Simulation summary

[PET-OMAD-S (machine-learned potential)] WMoTe4, sheet, +0.5% biaxial strain in its plane: strain energy per atom = 0.556 meV per atom, mean normal membrane stress (tension positive) = 0.493 N/m
[MACE-MPA-0 (machine-learned potential)] CsNaCd8Sb6 in Pmmm: Voigt–Reuss–Hill shear modulus = 3.25 GPa, E_VRH = 9.26 GPa
[PBE] TiWO5 in I4mm: calculated smallest valence-to-conduction band gap at the same k-point = 0.687 eV
[PBEsol] wurtzite zinc(II) oxide in P63mc, (0001) plane strained biaxially by +0.75%: unit-cell parameter a = 3.256 angstrom, lattice constant c = 5.175 angstrom, crystallographic density D_x = 5.690 g/cm3, average distance from each atom to its closest neighbor = 1.975 angstrom, minimum first-shell distance around Zn = 1.975 angstrom, maximum first-shell bond length around zinc = 1.982 angstrom [experiment: unstrained ZnO (P63mc): a = 3.25, c = 5.204 Å (bulk); unstrained ZnO (zincite, P63mc): density = 5.68 g/cm³ (specific gravity)]
[PBEsol] ZrNb2N3 in C2/m: cell volume per atom = 10.9 Å^3/atom
[PBEsol] PdAu in R-3m, (0001) plane strained biaxially by +1% (remark: doubtful): electronic density of states near the Fermi level (within about 0.2 eV) = 0.668 states/eV per atom
[rev-vdW-DF2] In2TeSe in P4/mmm, at 6 GPa: cell volume per atom = 23.6 Å^3/atom
[PBE+D3(BJ)] SnCdS2 in Cm, with the lattice vectors of SnZnS2 (remark: doubtful): low-frequency dielectric constant = 18.8
[PBE] Ta10Ge3Si3 in Fmm2, +2% [001] uniaxial strain: maximum first-shell bond length around tantalum = 3.511 angstrom, mean lateral strain ε_lat = -0.511 %
[LDA] GeWO5 in Pmma, +1.5% [100] uniaxial strain: cell volume per atom = 10.8 Å^3/atom
[PET-MAD-S 1.6 (machine-learned potential)] SbGa2AlN4 in P-42m: cell volume per atom = 12.6 Å^3/atom
[PBE+D3(BJ)] Ag2CoGeO4 in P-3m1, (10-10) plane strained biaxially by +2%: lattice constant c = 14.84 angstrom, crystallographic density D_x = 6.438 g/cm3, average distance from each atom to its closest neighbor = 2.009 angstrom, minimum first-shell distance around Co = 1.896 angstrom, maximum first-shell bond length around cobalt = 1.915 angstrom, (10-10) out-of-plane strain = -0.754 %
[LDA] CoTaSe2Te2 in P-6m2: electronic density of states near the Fermi level (within about 0.2 eV) = 0.850 states/eV per atom
[WC] barium selenide (BaSe) in Fm-3m, with the lattice vectors of BaS: bulk modulus = 62 GPa [experiment: unstrained BaSe (Fm-3m): bulk modulus = 39.6 GPa (298 K, isothermal)]
[PBE] 6H-zinc(II) sulfide in P63mc: cell volume per atom = 20.1 Å^3/atom [experiment: ZnS (10-layer polytype, P63mc): volume = 19.76 Å³/atom (diffraction)]
[PBEsol] HfZr2TiO8 in I-42m, +1.5% uniaxial strain along [110]: directionally averaged hole effective mass (harmonic mean) = 1.629 mₑ, strain energy per atom = -0.109 meV per atom, uniaxial stress σ (positive in tension) = 0.139 GPa
[r²SCAN] MoSSe, freestanding sheet: calculated band-gap energy = 1.61 eV
[PBEsol] magnesium ferrite (MgFe2O4) in I41/amd: max. atomic spin moment m_s = 3.730 μB [experiment: MgFe2O4 (spinel, Fd-3m): ordered moment = 3.89 μB (for Fe, Fe3+ on tetrahedral A site, 14 mol% Mg on A sites, neutron diffraction)]
[WC] PtPdZn2 in Pmmm: E_form = -0.57 eV per atom
[PBE0@PBE] Si3Ge3N8 in Pm, (001) plane strained biaxially by -2.25%: calculated smallest valence-to-conduction band gap at the same k-point = 5.744 eV
[GFN1-xTB (tight binding)] α-Si3N4 in P31c, +1% biaxial strain in the (0001) plane: directionally averaged hole effective mass (harmonic mean) = 2.540 mₑ
[PBEsol] vacancy-ordered double perovskite Cs2TeCl6 in Fm-3m, -1% uniaxial strain along [110] (remark: without LO-TO splitting): highest phonon wavenumber at q = 0 (without LO–TO splitting) = 278 cm-1 [experiment: unstrained Cs2TeCl6 (Fm-3m): highest zone-centre phonon = 286 cm⁻¹ (powder, Raman)]
[GLLB-SC] CuGaAsBr in I212121, -2.25% strain along the [100] axis, no transverse cell relaxation: calculated smallest valence-to-conduction band gap at the same k-point = 0.890 eV
[r²SCAN] Cd3Hg3S5Se in P3m1, under biaxial strain of -3% in the (0001) plane, other dimensions fixed: average distance from each atom to its closest neighbor = 2.515 angstrom, minimum first-shell distance around S = 2.496 angstrom, maximum first-shell bond length around sulfur = 2.526 angstrom